Computed values

At the PET-OMat-S (machine-learned potential) level, monoclinic NbMo₃Si₃Ge in No. 6 shows an energy of formation of -0.24 eV/atom.
Measurements on IrAl (Pm-3m) find a formation enthalpy of -185 kJ/mol (give or take 0.018, by direct synthesis calorimetry). At the PBE level, CsCl-type IrAl shows an energy of formation of -0.90 eV/atom.
According to PBEsol, CaCu5-type LaCo₅ has an energy of formation of 0.01 eV/atom.
At the revTPSS level, tetragonal Ag₃Pd₃Sb₂ in No. 119 (remark: doubtful: it includes the strain energy of another functional's geometry) shows an energy of formation of -0.23 eV/atom.
When MgSiO3 (enstatite, Pbca) is measured, the formation enthalpy is -1547.8 kJ/mol (298 K). At the PBE level, rhombohedral MgSiO₃ in No. 155 shows an energy of formation of -2.58 eV/atom.
According to PBE, monoclinic Fe₃Ag₃Se₄ in No. 8 (remark: doubtful: it includes the strain energy of another functional's geometry) has an energy of formation of 0.06 eV/atom.
According to PBEsol, monoclinic Ga₅AlP₃As₃ in No. 8 has an energy of formation of -0.37 eV/atom.
At the SCAN level, hexagonal BiPd in No. 194 (remark: doubtful: it includes the strain energy of another functional's geometry) shows an energy of formation of -0.29 eV/atom.
According to PBE, Ba2ZrTiO6 in P4mm (remark: doubtful: it includes the strain energy of another functional's geometry) has an energy of formation of -3.16 eV/atom.
According to PBE+D3(BJ), Hf4S6TeSe in Pm has an energy of formation of -1.52 eV/atom.
According to PBEsol, rhombohedral Mg₃ScGaO₆ in No. 160 has an energy of formation of -2.77 eV/atom.
At the PBE level, YPt2Si2 in P4/nmm (remark: doubtful: it includes the strain energy of another functional's geometry) shows an energy of formation of -1.06 eV/atom.
At the LAK level, tetragonal Fe₄Co₃Ni in No. 123 (remark: doubtful: it includes the strain energy of another functional's geometry) shows an energy of formation of -0.19 eV/atom.
At the r2SCAN+rVV10 level, orthorhombic TiWO₅ in No. 31 (remark: doubtful: it includes the strain energy of another functional's geometry) shows an energy of formation of -2.65 eV/atom.
According to LDA, cubic W₃Sb₇ in No. 229 has an energy of formation of 0.13 eV/atom.
According to vdW-DF, monoclinic Nb₃WPt₄Si₄ in No. 6 (remark: doubtful: it includes the strain energy of another functional's geometry) has an energy of formation of -0.48 eV/atom.
According to PBEsol, orthorhombic RuCo₂Si₆ in No. 71 has an energy of formation of -0.49 eV/atom.
According to PBE, orthorhombic CsAuO in No. 63 has an energy of formation of -0.82 eV/atom.
At the PBE level, monoclinic In₂AlAs₃ in No. 8 (Cm configuration) shows an energy of formation of -0.31 eV/atom.
At the SevenNet-l3i5 (machine-learned potential) level, tetragonal NiCuAl₄ in No. 123 shows an energy of formation of -0.26 eV/atom.
According to r2SCAN+rVV10, rhombohedral IrCo₂Ni in No. 166 (remark: not the ground state; doubtful: it includes the strain energy of another functional's geometry) has an energy of formation of 0.09 eV/atom.
According to PET-MAD-S 1.6 (machine-learned potential), rhombohedral AlTiCN in No. 160 has an energy of formation of -1.03 eV/atom.
At the revPBE level, tetragonal HfAu₂ in No. 139 shows an energy of formation of -0.53 eV/atom.
At the r2SCAN level, Zn3S2Se in P3m1 (P3m1 order with 33% unlike pairs) shows an energy of formation of -0.92 eV/atom.
According to SevenNet-0 (machine-learned potential), Sc7AlN8 in C2/m has an energy of formation of -1.84 eV/atom.
According to PW91, rhombohedral VWCN in No. 160 (remark: doubtful: it includes the strain energy of another functional's geometry) has an energy of formation of -0.48 eV/atom.
According to PBE+D3(BJ), SbNbTe4 in P-6m2 has an energy of formation of -0.16 eV/atom.
According to PBEsol, Rb6Cl5Br in Cmmm has an energy of formation of -1.94 eV/atom.
According to r2SCAN, monoclinic HfTaC₂ in No. 8 has an energy of formation of -0.99 eV/atom.
At the PBEsol level, PtMn in P4/mmm (remark: doubtful: the run may have ended in a false, metastable or unconverged electronic or spin state) shows an energy of formation of -0.38 eV/atom.
At the optB86b-vdW level, orthorhombic Ta₂TiSi₆ in No. 21 (remark: doubtful: it includes the strain energy of another functional's geometry) shows an energy of formation of -0.51 eV/atom.
At the WC level, orthorhombic Pb₂AlNbO₆ in No. 25 (remark: doubtful: it includes the strain energy of another functional's geometry) shows an energy of formation of -2.20 eV/atom.